Calculated properties

Calculations on tetragonal AgEuTeF [#129] (at the lattice parameters of EuAgSeF) with HSE yield a theoretical electronic band gap of 2.09 eV.

With SevenNet-0 (machine-learned potential), we obtain for cubic InLa2Si [#225] an average volume per atom of 28.6 Å³/atom.

With GGA-PBEsol, we obtain for orthorhombic TaGeSi [#65] a near-Fermi-level density of states (DOS, window half-width ≈ 0.2 eV) of 0.281 states/eV per atom, a direction-averaged Drude plasma frequency of 5.572 eV and a ρ_0λ averaged over transport directions of 13.37 10⁻¹⁶ Ω m².

Calculations on tetragonal GaIrLaN [#129] (at the lattice parameters of LaPtGaN) with HSE yield a near-Fermi-level density of states (DOS, window half-width ≈ 0.2 eV) of 0.285 states/eV per atom.

Calculations on trigonal Ge6SiC [#156] (under biaxial strain of +1.5% in the (0001) plane) with r²SCAN yield an average volume per atom of 20.2 Å³/atom.

With rigid-ion Morse (force field), we obtain for magnesia (MgO) (+0.75% strain applied along the [111] axis) an energy relative to the unstrained structure of 0.437 meV per atom and a uniaxial tensile stress (negative in compression) of 1.969 GPa.

With r²SCAN, we obtain for orthorhombic MoTaGe2Si2 [#38] a near-Fermi-level density of states (DOS, window half-width ≈ 0.2 eV) of 0.263 states/eV per atom, a direction-averaged Drude plasma frequency of 4.188 eV and a ρ_0λ averaged over transport directions of 17.58 10⁻¹⁶ Ω m².

With HSE, we obtain for Zn2SnPbSb4 [I-4] (at 3 GPa) (remark: doubtful) a theoretical E_g^dir of 0.225 eV.

With GGA-PBEsol, we obtain for orthorhombic ZnNiRuHf [#47] an average volume per atom of 14.1 Å³/atom.

With HSE06+D3, we obtain for orthorhombic AgHS [#39] (under biaxial strain of +0.75% in the (100) plane) a softest optical mode frequency at q = 0 (negative if unstable) of 49.41 cm^-1.

Calculations on Ge3O4 [P21/c] (+0.75% uniaxial strain along [001]) with r2SCAN+rVV10 yield a unit-cell edge length a of 7.483 Å, a cell length b of 4.472 Å, a lattice parameter c of 5.347 Å, a mass per unit volume of 5.243 g/cc, an average nearest-neighbour interatomic distance of 1.887 Å and a d_min(Ge–first shell) of 1.885 Å.

With GGA-PBEsol, we obtain for tetragonal magnesium indium selenide (MgIn2Se4) [#111] a formation enthalpy of -0.71 eV atom⁻¹.

With r²SCAN, we obtain for tetragonal Al3NAs2 [#119] (12 GPa) (remark: without LO-TO splitting) a highest-frequency Γ mode without LO–TO splitting of 587 cm^-1.

With HSE12s+SOC, we obtain for L10 PtV a theoretical electronic band gap of 0.00 eV.

Calculations on tetragonal NaKS [#129] with r²SCAN yield a static dielectric constant of 8.0.

Calculations on cubic PdFe4Hf [#216] (shear strain of +6.75% between the [110] and [001] directions) with r²SCAN yield a softest optical mode frequency at q = 0 (negative if unstable) of 109.0 cm^-1.

With HSE, we obtain for Sc2In2AlN5 [R3m] (at 4 GPa) a theoretical electronic band gap of 2.98 eV.

Calculations on hexagonal PdBaO3 [#194] with TASK (remark: doubtful) yield a directional harmonic mean hole mass ⟨1/m_h*⟩⁻¹ of 3.288 m_0.

Calculations on Hf3ZrO8 [I-42m] with GGA-PBEsol yield a maximum phonon frequency at Γ (simulation cell) of 706.9 cm^-1 and an enthalpy of mixing ΔH_mix from the P42/nmc end members HfO2 and ZrO2 of 0.666 meV per atom.

With WC, we obtain for orthorhombic HgCd2SSe2 [#36] (remark: doubtful: the gap is so narrow that the bands may be crossed or inverted) a theoretical electronic band gap of 0.12 eV.

With WC, we obtain for monoclinic PdCaBr5 [#15] a near-Fermi-level density of states (DOS, window half-width ≈ 0.4 eV) of 0.147 states/eV per atom.

With r²SCAN, we obtain for NaBrF2 [P63/mmc] (at 16 GPa) (remark: doubtful) a static dielectric constant of 4.5.

Calculations on rocksalt zirconium monocarbide with GGA-PBEsol yield an average volume per atom of 12.7 Å³/atom. In experiments on it, the volume is 12.98 Å³/atom (298 K, diffraction).

With HSE, we obtain for monoclinic MoW4Nb [#12] a θ_D^el of 396.6 K.

Calculations on trigonal Ga2In2PAs3 [#156] with GGA-PBEsol yield an average volume per atom of 24.7 Å³/atom.

Calculations on cubic boron monoarsenide with r²SCAN yield a mass per unit volume of 5.201 g/cc, an average nearest-neighbour interatomic distance of 2.071 Å, a unit-cell edge length a of 4.784 Å and a mean nearest-neighbour (NN) distance of arsenic for a coordination number of 4 of 2.071 Å. When it is measured, the density is 5.22 g/cm³ (zincblende, 300 K) and a = 4.777 Å.

Calculations on Nb3Al5 [Pmmm] with GGA-PBEsol yield a near-Fermi-level density of states (DOS, window half-width ≈ 0.2 eV) of 0.552 states/eV per atom, a G_H of 73.74 GPa, an E_Hill of 188.3 GPa, a ν (Hill average) of 0.277, a polycrystalline longitudinal sound velocity of 6.687 km s⁻¹ and a shear sound speed (polycrystalline) of 3.713 km s⁻¹.

With DFT-LDA, we obtain for B19 RhMo [#51] an average volume per atom of 14.0 Å³/atom.

Calculations on GeClI [Pnma] with r2SCAN+rVV10 yield a softest optical mode frequency at q = 0 (negative if unstable) of 28.94 cm^-1.

With HSE, we obtain for trigonal Ga3Ag2 [#164] a near-Fermi-level density of states (DOS, window half-width ≈ 0.2 eV) of 0.331 states/eV per atom.

With r2SCAN+D3(BJ), we obtain for 1T-platinum(IV) selenide [#164] a unit-cell edge length a of 3.730 Å, a lattice parameter c of 5.227 Å, a mass per unit volume of 9.307 g/cc, an average nearest-neighbour interatomic distance of 2.513 Å, a d_min(Pt–first shell) of 2.513 Å and a longest Pt bond length in the first coordination shell of 2.513 Å. In experiments on it, a = 3.728, c = 5.081 Å (Cd(OH)2 type, 293 K, X-ray powder diffraction) and the density is 9.53 g/cm³.

Calculations on orthorhombic VHfCN [#31] with GGA-PBEsol yield a theoretical electronic band gap of 0.00 eV.